First-principles data

Compound & Space group & Case & measured & Functional & Remark & Result \\
\hline
Cd2ZnSSe2 & I-4m2 & neutral S interstitial, 30-atom cell & - & r2SCAN+D4 & - & calculated maximum gap around the Fermi energy 1.172 eV; calculated ε(lowest unoccupied) − ε(highest occupied) 1.172 eV \\
Hf3Ta2C5 & Immm & - & - & PBEsol+SOC & - & density of states N(E) averaged over approximately E$_{F}$ ± 0.4 eV 0.252 states/eV per atom \\
Ta$_{2}$O$_{5}$ & Cmmm, no. 65 & (010) facet, 13.1 Å film & - & RPBE & - & E$_{vac}$ − E$_{VBM}$ 5.32 eV \\
cuprostibite (Cu$_{2}$Sb) & - & - & formation enthalpy = -12 kJ/mol, or -0.04 eV/atom (thermochemical compilation) & PBE & - & formation enthalpy 0.01 eV atom⁻¹ \\
rock-salt LaSe & - & (001) facet, 9.2 Å film & - & PBE & - & average nearest-neighbour interatomic distance 2.965 Å; slab thickness between the outermost nuclei 6.423 Å; shortest interatomic distance 2.864 Å \\
GaAlO$_{3}$ & R32, no. 155 & neutral point defect Al$_\text{Ga}$, 40-atom cell, from the pure elements & - & SevenNet-0 (machine-learned potential) & - & formation energy -2.97 eV \\
InAl3AsPSb2 & Cm & - & - & HSE06 & - & calculated energy band gap 1.48 eV \\
In$_{6}$AlGaAs$_{4}$Sb$_{4}$ & Pm, no. 6 & - & - & PBEsol0 & doubtful: it includes the strain energy of another functional's geometry & formation energy referenced to the R3m phases of In$_{3}$GaAs$_{2}$Sb$_{2}$ and In$_{3}$AlAs$_{2}$Sb$_{2}$ 0.447 meV atom⁻¹ \\